## WC-type MoN [P-6m2, No. 187]
DFT (PBE) results
bulk modulus: 348 GPa
lab value: MoN (δ, hexagonal): bulk modulus 345 GPa

## MgSiO3 [R3c]
DFT (PBE) results
bulk modulus: 214 GPa
lab value: MgSiO3 (perovskite, Pnma): bulk modulus 254 GPa (K' fixed at 4, high-pressure X-ray diffraction)

## InAlCdO4 [R3m]
SevenNet-0 (machine-learned potential) results
bulk modulus: 146 GPa

## cubic Fe [Fm-3m, No. 225]
DFT (PBEsol) results
remark: doubtful
bulk modulus: 278 GPa
lab value: Fe (Im-3m): bulk modulus 170 GPa (293 K)

## monoclinic LaYF6 [P2/m, No. 10]
DFT (PBE) results
bulk modulus: 69 GPa

## orthorhombic MnPtNi2 [Cmmm, No. 65]
PET-OMat-S (machine-learned potential) results
remark: not the ground state
bulk modulus: 186 GPa

## tetragonal Sr3ZnFe2O6 [P4/mmm, No. 123]
SevenNet-l3i5 (machine-learned potential) results
bulk modulus: 94 GPa

## CoAgAl2 [P4/mmm]
DFT (PBEsol) results
bulk modulus: 138 GPa

## cubic PbTiO3 [Pm-3m, No. 221]
r2SCAN meta-GGA results
bulk modulus: 197 GPa
lab value: PbTiO3 (tetragonal perovskite, P4mm): bulk modulus 82.4 GPa (powder, 298 K, Birch-Murnaghan fit, K0' fixed at 4, diamond-anvil X-ray diffraction)

## ScInGa2O6 [R3]
SevenNet-0 (machine-learned potential) results
bulk modulus: 161 GPa

## GaAlAs2 [P4/mmm]
DFT (PBEsol) results
bulk modulus: 86 GPa

## trigonal Te [P3121]
PBE+SOC results
bulk modulus: 20 GPa
lab value: bulk modulus 23.02 GPa (hexagonal)

## hexagonal Nb4CrC2N3 [P-6m2, No. 187]
PET-OMat-S (machine-learned potential) results
bulk modulus: 308 GPa

## rhombohedral Co3PdNi3 [R3, No. 146]
PET-OMat-S (machine-learned potential) results
bulk modulus: 173 GPa

## beta-BaZrP2O8
PET-OMat-S (machine-learned potential) results
bulk modulus: 63 GPa

## Fe2PtPd [Pmm2]
PET-OMat-S (machine-learned potential) results
bulk modulus: 127 GPa

## cubic perovskite CsCdF3 [Pm-3m, No. 221]
DFT (PBEsol) results
bulk modulus: 64 GPa
lab value: bulk modulus 63.31 GPa (perovskite (cubic), 298 K, adiabatic, ultrasonic pulse)

## GaAs
PET-MAD-S 1.6 (machine-learned potential) results
bulk modulus: 63 GPa
lab value: bulk modulus 76 GPa (polycrystal, 298 K)

## InTe [P63/mmc]
PBE+D3(BJ) results
bulk modulus: 23 GPa
lab value: InTe (I4/mcm): bulk modulus 28.7 GPa (high-pressure diffraction)

## monoclinic NbWV2O8 [P2/m, No. 10]
MACE-MPA-0 (machine-learned potential) results
remark: doubtful: it relaxed to a cell whose proportions differ from the given one's by over 8%
bulk modulus: 175 GPa

## tetragonal MgHgTe2 [P4/mmm, No. 123]
DFT (PBEsol) results
bulk modulus: 55 GPa

## tetragonal Al2PAs [P-4m2, No. 115]
GFN1-xTB (tight binding) results
bulk modulus: 69 GPa

## orthorhombic HfTe5 [Cmcm, No. 63]
r2SCAN+rVV10 results
bulk modulus: 25 GPa

## Si5Ge3 [P-43m]
DFT (PBE) results
bulk modulus: 78 GPa